Calculated properties

Compound, Space group, System, Functional, Result, expt.
Cr2GaC MAX phase, P63/mmc, -, SevenNet-0 (machine-learned potential), elastic constant C44 42.68 GPa; Poisson's ratio (Hill average) 0.372; longitudinal speed of sound in a polycrystal 5.376 km/s; transverse speed of sound in a polycrystal 2.429 km/s; elastic Debye temperature 364.6 K, -
LaLuAl2O6, P4/mmm, at 3 GPa, DFT-HSE06, electron effective mass 0.45 electron masses, -
K2CdPb, Cmcm, -, DFT-PBEsol, volume 37 Å³ per atom, K2CdPb (Ama2): volume 38.04 Å³/atom (diffraction)
NbPtSe2Te2, #164, -, LDA (VWN), density of states within about 0.2 eV of the Fermi level 0.457 states/eV per atom, -
zirconium selenide (ZrSe5), #63, -, r2SCAN+D3(BJ), formation energy -0.8 eV per atom, -
PtAgB2F8, #164, -, mBEEF, volume 15 Å³ per atom, -
intermetallic Ti3Cu4, #139, -1.5% uniaxial strain along [110], PET-OMat-S (machine-learned potential), volume 14 Å³ per atom, unstrained Ti3Cu4 (I4/mmm): volume 13.86 Å³/atom (diffraction)
Al2BN2P, #156, -, DFT-r2SCAN, formation energy -0.8 eV per atom, -
zinc indium aluminum selenide (Zn3InAlSe6), #146, "+3% biaxial strain in the (0001) plane, other dimensions held", r2SCAN+D3(BJ), electron effective mass 0.16 electron masses, -
Ni3AgCu2Au2, R3m, -, EAM (force field), volume 14 Å³ per atom, -
Ta6FeAl2, P-62m, -, DFT-r2SCAN, density 13.24 g/cm³; mean distance to the nearest neighbour 2.620 Å; lattice constant a 7.328 Å; lattice constant c 3.223 Å; mean distance from the Ta site to its first shell of neighbours 2.900 Å, -
Ag2GaBiGeO6, C2, -, DD-RSH-CAM, onset of strong absorption (10 per μm) 4.911 eV; reflectance at 589 nm 11.77 %; refractive index at 589 nm 2.044; extinction coefficient at 589 nm 0.000; refractive index at 193 nm 2.612; extinction coefficient at 193 nm 0.632, -